First-principles data

At the DFT-r2SCAN level, antifluorite K2Se(111) surface (17.2 Å thick layer) shows an ionisation energy of 3.48 eV. According to DFT-PBE, Ga2AlP3(010) surface [Imm2] (11.7 Å thick layer) has an ionisation energy of 5.51 eV. At the EAM (force field) level, TiCuAl [P3m1] shows a volume of 15.7 Å^3/atom. According to DFT (LDA), EuRu4P12 [Im-3] has a largest atomic spin magnetic moment of 6.564 μB. According to r²SCAN+SOC, BaZn2P2(100) surface [I4/mmm] (4.0 Å thick layer) has a calculated band-gap energy of 1.55 eV. According to DFT-PBE, Rb2PdC2(11-20) surface [P-3m1] (10.7 Å thick layer) (remark: doubtful: it includes the strain energy of another functional's geometry) has a surface energy of 0.34 J m-2. At the DFT-PBEsol level, Hf4NbC3N2 [Imm2] shows a lowest zone-centre optic mode frequency (negative when imaginary) of 98.08 cm⁻¹. According to DFT-r2SCAN, a neutral Ti vacancy in WTiC2 [P-6m2] (32-atom cell, from the pure elements) (remark: doubtful) has a defect formation enthalpy ΔHf of 5.31 eV. At the DFT-r2SCAN level, ordered Ga0.5Al0.5Sb [C2/m] shows a length of lattice vector a of 7.549 angstrom, a b-axis length of 3.282 angstrom and a length of lattice vector c of 7.587 angstrom. According to DFT-PBEsol, Fe3NiSi2 [Amm2] has a density of states within about 0.4 eV of the Fermi energy of 0.815 states/eV per atom, a spin polarisation near the Fermi level of -26.70 %, a largest atomic spin magnetic moment of 1.796 μB and an excess enthalpy over a mechanical mixture of I4/mmm Fe2Si and I4/mmm Ni2Si of 45.00 meV per atom. At the DFT-PBE level, face-centered cubic Co shows a volume of 10.9 Å^3/atom. In experiments on it, the volume is 11.17 Å³/atom (diffraction). According to DFT-r2SCAN, In2Al2N3P(010) surface [Cm] (7.0 Å thick layer) has a surface energy of 1.06 J m-2. At the DFT-PBE level, ordered Sr0.375Ca0.625 [I4/mmm] shows a formation energy per atom of 0.02 eV/atom. According to r²SCAN+D3(BJ)-ATM, neutral H at an interstitial site (H_i) in corundum-type In2O3 (periodic cell with 40 atoms) has a calculated largest gap near EF of 1.738 eV and a calculated E_gap (HOMO-LUMO) of 0.000 eV. As measured, undoped In2O3 (corundum (α), R-3c) has an optical gap of 3.7 eV. According to DFT-PBE, In2CO(11-20) surface [R3m] (5.5 Å thick layer) (remark: doubtful) has a workfunction of 4.69 eV. At the MACE-MPA-0 (machine-learned potential) level, the (010) surface of KScBr4 [Cmmm] (15.9 Å film) shows a surface energy of 0.02 J m-2. According to DFT-PBE, ilmenite-type LiNbO3(0001) surface [R-3] (4.7 Å thick layer) has an electron affinity (EA) of 2.72 eV. As measured, LiNbO3 (R3c) has an electron affinity of 1.5 eV. At the DFT-r2SCAN level, C14 TaCr2(10-10) surface (4.2 Å thick layer) (remark: doubtful) shows a density of states within about 0.2 eV of the Fermi energy of 1.459 states/eV per atom. At the r²SCAN+D3(BJ) level, a sheet of WMoS2Te2 [Cm] (3 layers) shows an average nearest-neighbour interatomic distance of 2.502 angstrom, a thickness between the outermost atoms of 17.47 angstrom and an average spacing between adjacent layers of 6.897 angstrom. According to DFT-PBEsol, wurtzite ZnTe(10-10) surface [P63mc] (14.8 Å thick layer) has an electron affinity (EA) of 3.56 eV. In experiments on ZnTe (F-43m), the electron affinity is 3.5 eV (300 K). According to DFT-PBE, fcc CrH2 (remark: not the ground state) has a density of states within about 0.4 eV of the Fermi energy of 0.612 states/eV per atom, a spin polarisation near the Fermi level of 23.38 % and a largest atomic spin magnetic moment of 0.968 μB. According to DFT-PBE, Hf2TiSnO8 [P2] (remark: doubtful) has a CBM effective mass of 1.29 mₑ. At the revPBE level, YScInN3(11-20) surface [P3m1] (8.4 Å thick layer) (remark: doubtful: it includes the strain energy of another functional's geometry) shows a surface energy of 1.95 J m-2. According to DFT-PBEsol, GeSiCSn(11-20) surface [R3m] (3.7 Å thick layer) has an electron affinity (EA) of 4.12 eV. According to DFT-PBEsol, Al2CTe(11-20) surface [R3m] (7.3 Å thick layer) has an electron affinity (EA) of 3.95 eV. According to DFT-PBEsol, ordered In0.4Al0.6As [Imm2] has a calculated direct gap Eg,dir of 0.862 eV. At the DFT-PBE level, N incorporated on the O sublattice (NO) (site 4 of 4) in HfSnSi2O8 [Cmm2] (1 out of 16) shows a length of lattice vector a of 6.382 angstrom, a b-axis length of 6.430 angstrom, a length of lattice vector c of 6.016 angstrom, an average distance from the impurity site to the 3 nearest atoms of 1.975 angstrom and an atomic volume change ΔΩ/Ω0 of 0.357 %. At the DFT-PBE level, neutral Al on the Fe site (AlFe) in FeAl [Pm-3m] (periodic cell with 32 atoms) shows a mean outward relaxation of the nearest neighbours around the defect of 0.111 angstrom and a max. displacement of host atoms of 0.111 angstrom. According to DFT-r2SCAN, a neutral Y-site vacancy (VY) in YB6 [Pm-3m] (periodic cell with 28 atoms) has a density of states within about 0.4 eV of the Fermi energy of 0.057 states/eV per atom. According to SCC-DFTB (tight binding), hcp Ag(10-10) surface (9.9 Å thick layer) has a density of states within about 0.2 eV of the Fermi energy of 0.305 states/eV per atom. At the optB88-vdW level, Ti substituting for Sn (site 2 of 3) in SnGe [P3m1] (1 in 12) shows a density of states within about 0.4 eV of the Fermi energy of 0.248 states/eV per atom. At the DFT-PBEsol level, Ni6GaSi [P4/mmm] (remark: doubtful) shows a density of states within about 0.4 eV of the Fermi energy of 0.730 states/eV per atom and a spin polarisation near the Fermi level of -16.77 %.